Computed values

According to MS2, YNiSi₃ (space group Cmmm) has a unit-cell parameter a of 3.905 angstrom, a b of 20.887 angstrom and a unit-cell parameter c of 3.940 angstrom. As measured, it has a = 3.93, b = 21.021, c = 3.96 Å (single crystal, single-crystal X-ray diffraction, on the paper's own axes).

According to HSE, Na₂In₂GeS₆ (space group Cc) has a unit-cell parameter a of 12.192 angstrom, a b of 7.991 angstrom, a unit-cell parameter c of 12.436 angstrom and a β of 108.45 deg. Experimentally, it has a = 12.165, b = 7.821, c = 12.236 Å (single crystal, 293 K, single-crystal X-ray diffraction, on the paper's own axes).

At the r2SCAN0 level, trirhenium nonachloride (space group R-3m) shows a unit-cell parameter a of 10.228 angstrom and a unit-cell parameter c of 21.906 angstrom. When it is measured, a = 10.33, c = 20.36 Å (diffraction).

According to revPBE+D3, Ni3Ti-type HfPd₃ has a unit-cell parameter a of 5.576 angstrom and a unit-cell parameter c of 9.144 angstrom. When it is measured, a = 5.595, c = 9.192 Å (diffraction).